Simulation summary

DFT-r2SCAN predicts that Sn₅CdFe (space group Ama2, orthorhombic) has a formation energy of 0.26 eV/atom.
PET-OMat-S (machine-learned potential) predicts that Mn₄NbTi₃ (space group C2/m, monoclinic) has a formation energy of -0.26 eV/atom.
CHGNet 0.3.0 (machine-learned potential) predicts that anosovite-type tritantalum pentanitride (+1% (100) biaxial strain) has a strain energy Es of 1.968 meV per atom and a ⟨σ∥⟩ (tension positive) of 2.422 GPa.
DFT-HSE06 gives In4GaB2As7 (space group Imm2) a calculated Eg of 0.50 eV.
rev-vdW-DF2 gives NiCoCl₆ (space group P3̄1m, trigonal) (+2% uniaxial strain parallel to [0001]) a cell volume per atom of 21.4 Å^3/atom.
TM predicts that CuAg₇ (space group Fmmm, orthorhombic) has a formation energy of 0.05 eV/atom.
DFT-PBEsol predicts that SnSeO₅ (space group C2/c, monoclinic) has a cell volume per atom of 14.4 Å^3/atom.
rev-vdW-DF2 gives Ge₂O₃ (space group Pnma, orthorhombic) a conduction-band effective mass of 0.87 m0.
MACE-MPA-0 (machine-learned potential) gives B₅PAs₃Sb (space group R3m, rhombohedral) (-1% (0001) biaxial strain) a cell volume per atom of 14.1 Å^3/atom.
DFT-HSE06 predicts that CsNa2As (space group Fm-3m) has a cell volume per atom of 28.8 Å^3/atom.
HSE12s gives GaSc₃In₂N₆ (space group Pm, monoclinic) a calculated Eg of 2.53 eV.
DFT-HSE06 predicts that Ta₆ON₅ (space group I4/mmm, tetragonal) has a calculated Eg of 0.00 eV.
DFT-PBEsol predicts that Ga₅Ni₂Pt₂Ru (space group P4mm, tetragonal) (6 GPa) has a calculated Eg of 0.00 eV.
AM05 gives CsIBr6 (space group C2/m) a calculated Eg of 1.11 eV.
OFR2 predicts that MnCa₂O₃ (space group Immm, orthorhombic) (+1.2% uniaxial strain parallel to [010]) has a calculated Eg of 1.92 eV.
rMS-RPBEl predicts that Cu₂Pt₃Ir₂ (space group R3m, rhombohedral) has an electronic density of states near the Fermi level (within about 0.2 eV) of 1.067 states/eV per atom.
DFT (LDA) gives Zn₂SrTl₂S₄ (space group C2/m, monoclinic) a calculated minimum vertical band gap of 1.656 eV.
PET-OMAD-S (machine-learned potential) gives BiTi (space group P2₁3, cubic) (fixed ZrBi cell) a bulk modulus B0 of 53 GPa.
HSE06+D3(BJ) predicts that VZrS₄ (space group P3̄m1, trigonal) has a max. atomic spin moment ms of 1.109 Bohr magnetons.
DFT-r2SCAN gives PdTiSi (space group P6₃mc, hexagonal) a formation energy of -0.76 eV/atom.
DFT-HSE06 gives Mg4MnCd3S4Te4 (space group Cm) (+4.5% uniaxial strain along [010]) a max. atomic spin moment ms of 4.510 Bohr magnetons.
SG4 gives VZr₃C₃N (space group R3m, rhombohedral) an electronic density of states near the Fermi level (within about 0.2 eV) of 0.249 states/eV per atom.
Measurements on CdS (F-43m) find a volume of 24.81 Å³/atom (diffraction). GAM gives CdS (cadmium(II) sulfide) (space group P4₂/mnm, tetragonal) a cell volume per atom of 28.3 Å^3/atom.
vdW-DF-cx gives HfTi3Si4 (space group Pmmm) (-1% uniaxial strain along [100]) an electronic density of states near the Fermi level (within about 0.2 eV) of 0.573 states/eV per atom.
When unstrained SnS (Pnma) is measured, the volume is 24.31 Å³/atom (diffraction). MACE-MPA-0 (machine-learned potential) predicts that β-stannous sulfide (space group Cmcm, orthorhombic) (+1% (010) biaxial strain) has a cell volume per atom of 25.9 Å^3/atom.
PET-OMat-S (machine-learned potential) gives Co₂W₄Nb₅Ta (space group I4mm, tetragonal) a bulk modulus B0 of 214 GPa.
SevenNet-l3i5 (machine-learned potential) gives InPd₂Zn (space group Fm3̄m, cubic) an elastic modulus C11 of 110.8 GPa, an elastic modulus C12 of 131.2 GPa and an elastic modulus C44 of 16.88 GPa.
DFT (LDA) gives NOF (nitrosyl fluoride) (space group P2₁2₁2₁, orthorhombic) a cell volume per atom of 12.7 Å^3/atom.
DFT-r2SCAN predicts that AlCr₂ScO₆ (space group R3, rhombohedral) (uniaxial ε_[0001] = +1.6%, ε⊥ = 0) has a calculated Eg of 2.48 eV.
DFT-PBEsol predicts that InNiF6 (space group R-3) (spins ferromagnetic) has an electronic density of states near the Fermi level (within about 0.4 eV) of 0.338 states/eV per atom, a spin polarisation in the vicinity of the Fermi level of 85.42 % and a max. atomic spin moment ms of 0.795 Bohr magnetons.
SCAN+rVV10 predicts that Be3Cd3SeTe5 (space group P3m1) has a cell volume per atom of 27.1 Å^3/atom.
DFT-PBEsol gives In₄BAs₃Sb₂ (space group Cm, monoclinic) a cell volume per atom of 27.0 Å^3/atom.